Simulation summary

When AlGaP2 [P-4m2] is calculated with PET-OMat-S (machine-learned potential), the enthalpy of mixing ΔH_mix from the F-43m end members AlP and GaP is 1.192 meV atom⁻¹.
Experiment gives unstrained Y (α, P63/mmc) a band gap of 0 eV (a metal, no gap). We ran GGA-PBEsol on hcp yttrium [P6_3/mmc, #194] ((11-20) in-plane biaxial strain of -0.75%) and found that its calculated bandgap is 0.00 eV.
We ran GGA-PBEsol on Ag2BC2 [I4/mmm] (on the lattice of Sc2BC2) and found that its density of states within about 0.2 eV of the Fermi energy is 0.612 states/eV per atom, its ħω_p (directional average) is 5.176 eV, its free-carrier plasma energy in the ab plane is 5.748 eV, its Drude ħω_p (c-axis component) is 3.779 eV, its direction-averaged resistivity scaling figure of merit (ρ_0λ) is 8.696 10⁻¹⁶ Ω m² and its ab-plane ρ × λ is 7.644 10⁻¹⁶ Ω m².
In the lab, GaP (F-43m) shows an electron mass of 0.35 m_e (zincblende, X minimum). When gallium phosphide (GaP) is calculated with PBE+D3(BJ), the m_e* is 0.32 m₀.
Experimentally, RuAl (Pm-3m) has a shear modulus of 106 GPa (polycrystal, experimental column of Table 8) and a Young's modulus of 267 GPa. When B2 RuAl [Pm-3m] is calculated with GGA-PBE, the density of states within about 0.4 eV of the Fermi energy is 0.756 states/eV per atom, the polycrystalline shear modulus in the Voigt-Reuss-Hill approximation is 107.9 GPa, the E_VRH is 275.1 GPa, the C11 is 317.1 GPa, the C12 is 147.3 GPa and the C44 is 126.6 GPa.
Experiment gives ZnS (zincblende, F-43m) at ambient pressure a hole mass of 0.59 m_e (300 K). We ran GGA-PBE on zinc-blende ZnS [F-43m] (at 10 GPa) and found that its directionally averaged hole effective mass (harmonic mean) is 0.376 m₀.
When GaAlN2 [R3m, #160] is calculated with GGA-PBEsol, the calculated bandgap is 2.67 eV.
We ran SevenNet-l3i5 (machine-learned potential) on InAlNSb [R3m] and found that its polycrystalline shear modulus in the Voigt-Reuss-Hill approximation is 14.56 GPa, its E_VRH is 40.55 GPa, its C11 is 76.29 GPa, its C12 is 51.22 GPa, its C13 is 53.05 GPa and its C33 is 105.5 GPa.
We ran GGA-PBEsol on γ-magnesium orthogermanate and found that its lowest zone-center optical phonon frequency (negative if imaginary) is 204.2 cm-1, its κ_l,avg (300 K) is 31.78 W m-1 K-1 and its Tr(κ_L)/3 at 300 K with zero isotopic mass variance is 33.10 W m-1 K-1.
When purple plague (AuAl2) (+1.6% equibiaxial strain in (110), other strain components zero) is calculated with PET-OMat-S (machine-learned potential), the strain energy is 3.514 meV atom⁻¹ and the mean biaxial stress (tension positive) is 2.145 GPa.
In experiments on unstrained C (diamond, Fd-3m), the smallest direct gap is 7.3 eV (298 K). When cubic diamond (carbon) (-0.8% uniaxial deformation along [001]) is calculated with GW (G₀W₀@PBE), the calculated lowest direct bandgap is 7.230 eV.
In the lab, BN (hexagonal (h-BN), P63/mmc) shows a smallest direct gap of 6.45 eV (film, doped, 300 K, photocurrent excitation spectroscopy). When BN [F-43m] is calculated with HSE06@PBE, the calculated lowest direct bandgap is 10.62 eV.
Experimentally, unstrained ZnSe (zincblende, F-43m) has a hole mass of 0.6 m_e. When zinc selenide (ZnSe) (at the lattice parameters of ZnS) is calculated with revPBE, the directionally averaged hole effective mass (harmonic mean) is 0.266 m₀.
As measured, NaI (Fm-3m) has a Poisson's ratio of 0.271 (rock salt, single crystal, 295 K, Hill average of single-crystal constants, ultrasonic pulse), a longitudinal speed of sound of 2.72 km/s (298 K), a transverse speed of sound of 1.518 km/s (NaCl structure, polycrystal, derived from elastic constants and density, VRH average) and a Debye temperature of 164 K (cubic, single crystal). We ran GGA-PBEsol on rock-salt sodium iodide and found that its Voigt-Reuss-Hill Poisson ratio ν_VRH is 0.274, its longitudinal wave speed c_L in a polycrystal is 2.793 km/s, its v_t (polycrystal) is 1.560 km/s and its elastic Debye temperature θ_D is 161.5 K.
When L11 PtCu [R-3m, #166] (+4.5% uniaxial deformation along [0001]) is calculated with EAM (force field), the lowest zone-center optical phonon frequency (negative if imaginary) is 77.56 cm-1.
We ran GGA-PBEsol on Cu4I3Br [P-43m] and found that its longitudinal wave speed c_L in a polycrystal is 3.442 km/s, its v_t (polycrystal) is 1.603 km/s and its elastic Debye temperature θ_D is 183.4 K.
When wurtzite magnesium selenide is calculated with GGA-PBEsol, the lowest zone-center optical phonon frequency (negative if imaginary) is 53.81 cm-1, the κ_l,avg (300 K) is 16.50 W m-1 K-1, the κ_lat ⊥ c at 300 K is 15.31 W m-1 K-1, the c-axis lattice thermal conductivity at 300 K is 18.88 W m-1 K-1 and the Tr(κ_L)/3 at 300 K with zero isotopic mass variance is 17.63 W m-1 K-1.
When AlBP2 [R3m, #160] is calculated with GGA-PBEsol, the B_0 is 108 GPa.
We ran GGA-PBEsol on MoSi3C4 [P3m1, #156] and found that its formation energy per atom is 0.01 eV per atom.
We ran r²SCAN on MoNbSi [P3m1, #156] and found that its C13 is 167.5 GPa, its C33 is 262.0 GPa, its C44 is 78.49 GPa, its ħω_p (directional average) is 6.077 eV, its free-carrier plasma energy in the ab plane is 6.190 eV and its Drude ħω_p (c-axis component) is 5.845 eV.
When TlCl (Pm-3m) is measured, the smallest direct gap is 3.42 eV. We ran GGA-PBEsol on TlCl [Fm-3m] and found that its calculated lowest direct bandgap is 2.007 eV.
Measurements on Mo (Im-3m) find a volume of 15.58 Å³/atom (diffraction). We ran GGA-PBE on molybdenum (Mo) and found that its V/N is 15.8 A^3/atom.
When MgZnSe2 [P3m1, #156] ((0001) in-plane biaxial strain of +1%) is calculated with GGA-PBEsol, the calculated lowest direct bandgap is 1.509 eV.
When Hf3CN2 [P-3m1, #164] is calculated with PET-MAD-S 1.6 (machine-learned potential) (remark: without LO-TO splitting), the highest Γ-point phonon frequency is 585 cm-1.